Computed values

We ran r²SCAN on ZrSn2 in Fddd and found that its calculated Eg is 0.00 eV.
We ran r²SCAN on Hf2Al4C5 in R-3m and found that its Hf 5d orbital occupancy per atom is 2.7, its Al 3p orbital occupancy per atom is 1.5, its C 2p orbital occupancy per atom is 3.7 and its barycentre of the filled part of the C 2p band referenced to the Fermi energy is -2.92 eV.
When CrUS3 in Pnma is calculated with r²SCAN, the Cr 3d contribution to N(EF) in states per eV per Cr atom is 0.55, the U 6d contribution to N(EF) in states per eV per U atom is 0.13, the U 5f contribution to N(EF) in states per eV per U atom is 1.90 and the S 3p contribution to N(EF) in states per eV per S atom is 0.13.
We ran r²SCAN on CaH4C4O6 (anhydrous calcium tartrate) in C2221, #20 and found that its cell volume per atom is 9.1 Å^3/atom. Experimentally, it has a volume of 9.19 Å³/atom (298 K, diffraction).
When intermetallic Ca2Ir2Sn in C2/c, #15 is calculated with r²SCAN, the C11 is 168 GPa, the C12 is 58.8 GPa, the C13 is 85.2 GPa, the C22 is 108 GPa, the C23 is 56.7 GPa and the C33 is 154 GPa.
We ran r²SCAN+rVV10 on the barium gold scandium selenide BaAuScSe3 in P21/m, #11 and found that its C11 is 61.7 GPa, its C12 is 32.0 GPa, its C13 is 44.7 GPa, its C22 is 105 GPa, its C23 is 39.0 GPa and its C33 is 85.4 GPa.
When intermetallic TaFe in R-3m, #166 is calculated with r²SCAN, the total magnetic moment per atom is 0.00 μ_B/atom.
We ran r²SCAN+rVV10 on Pt2CrS6 in C2/m and found that its modulus of rigidity is 17.6 GPa, its E is 47.6 GPa, its Poisson's coefficient ν is 0.35, its crystallographic density Dx is 6.19 g cm⁻³, its inverse volume compressibility is 47.2 GPa and its universal anisotropic index is 7.1.